DFT results

- Tl2GeTe5 (I4/mcm), no spin: r2SCAN+rVV10 formation energy -0.18 eV/atom
- monoclinic Cs2KSb3 (C2, no. 5): HSEsol formation energy -0.46 eV/atom
- CsK2LiSe4 (Ccce): r²SCAN density 3.15 g/cm³, cohesive energy 2.84 eV/atom
- orthorhombic La2Co3 (Cmce, no. 64): r²SCAN computed band gap 0.00 eV
- monoclinic Li2LuScO4 (P2/c, no. 13): r²SCAN formation energy -3.20 eV/atom
- orthorhombic ordered Rb0.2K0.8Cl (Pmmn, no. 59): r2SCAN+rVV10 volume 33.7 Å³/atom
- double perovskite Ca2CoWO6: r2SCAN+U volume 11.7 Å³/atom; vs lab value: volume = 11.67 Å³/atom (diffraction)
- rhombohedral ZnCN2 (zinc carbodiimide) (R-3m, no. 166): r²SCAN computed band gap 2.53 eV; vs lab value: ZnCN2 (I-42d): band gap = 4.32 eV (indirect gap)
- tetragonal Na2MnP (P4/nmm, no. 129): r²SCAN volume 23.6 Å³/atom
- orthorhombic dinickel silicide: r²SCAN formation energy -0.51 eV/atom; vs lab value: formation enthalpy = -141 kJ/mol (thermochemical value of Oelsen and Samson-Himmelstjerna)
- HfZrO4 (P21): HSE06 volume 11.2 Å³/atom
- Ag2HgSiTe4 (Pmn21): r2SCAN+rVV10 net magnetic moment 0.00 μB/atom
- triclinic ordered CsHgI2.5Br0.5 (P1, no. 1): HSE06 computed least direct gap 2.83 eV
- LuNiO3 (Pnma): PBE largest atomic moment 0.87 μB, magnetisation 0.22 T, size of the spin polarisation at Fermi level 69 %, lead of parallel spins over the best other order 1 meV per magnetic atom; vs lab value: ordered moment = 1.4 μB (for Ni, the larger of two Ni sites' moments, at 2 K, by neutron diffraction, on a powder)
- Hg4B6O11 (C2): r2SCAN+rVV10 formation energy -1.92 eV/atom
- rhombohedral InSbSe3 (R3m, no. 160): rev-vdW-DF2 formation energy -0.34 eV/atom
- rhombohedral W2MoN2 (R-3m, no. 166), compare: mixture: BEEF-vdW formation energy in BEEF-vdW -0.222 eV per atom, spread of the formation energy over BEEF-vdW's ensemble 0.149 eV per atom, spread of the energy above the mixture of its competing phases 31 meV per atom, share of the ensemble in which it lies below the mixture of its competing phases 13 %
- rhombohedral TlBaI3 (R3c, no. 161): HSEsol computed least direct gap 4.12 eV, density 4.82 g/cm³, energy above competing phases 49 meV/atom
- triclinic Li3Cr2O5 (P1, no. 1): r2SCAN+U largest atomic moment 2.36 μB, magnetisation 0.00 T, lead of parallel spins over the best other order -9 meV per magnetic atom
- rhombohedral Lu2Co17 (R-3m, no. 166): r²SCAN net magnetic moment 1.51 μB/atom; vs lab value: Lu2Co17 (Th2Ni17 type, P63/mmc): saturation moment per atom = 1.45 μB (4.2 K)
- CsAlGe3O8 (P-1): r2SCAN+rVV10 bulk modulus 99 GPa
- monoclinic PBr4Cl3 (P21/m, no. 11): r2SCAN+D4 volume 32.0 Å³/atom
- orthorhombic Li2FeO3 (Fdd2, no. 43): HSE06 formation energy -1.75 eV/atom
- monoclinic Na3Co3Ge2O10 (C2/m, no. 12): r²SCAN density 4.81 g/cm³, energy above competing phases 19 meV/atom, cohesive energy 4.69 eV/atom
- cubic VRe3 (Fm-3m, no. 225), spin-restricted: r²SCAN shear modulus 155 GPa, Young's modulus 405 GPa
- hexagonal LaHg2 (P6/mmm, no. 191): PBE density 11.08 g/cm³, energy above competing phases -36 meV/atom, cohesive energy 2.03 eV/atom, states at Fermi level 0.79 per eV per atom
- monoclinic LiAlSiO4 (Pc, no. 7): HSE06 volume 11.6 Å³/atom; vs lab value: LiAlSiO4 (Pna21): volume = 11.54 Å³/atom (diffraction)
- triclinic Cs8Co2S6Br3 (P1, no. 1): r2SCAN+rVV10 (remark: the magnetic order is undecided) net magnetic moment 0.00 μB/atom
- TiTaAl6 (P4/mmm): PBE bulk modulus 118 GPa
- monoclinic ZnIn2S4 (zinc thioindate) (Pc, no. 7): r2SCAN+rVV10 net magnetic moment 0.00 μB/atom
- tetragonal KMnCl3 (potassium manganese trichloride) (P4/mbm, no. 127): r2SCAN+U net magnetic moment 0.00 μB/atom
- perovskite CoInO3 (Pnma, no. 62): PBE density 7.26 g/cm³, energy above competing phases 115 meV/atom, cohesive energy 4.53 eV/atom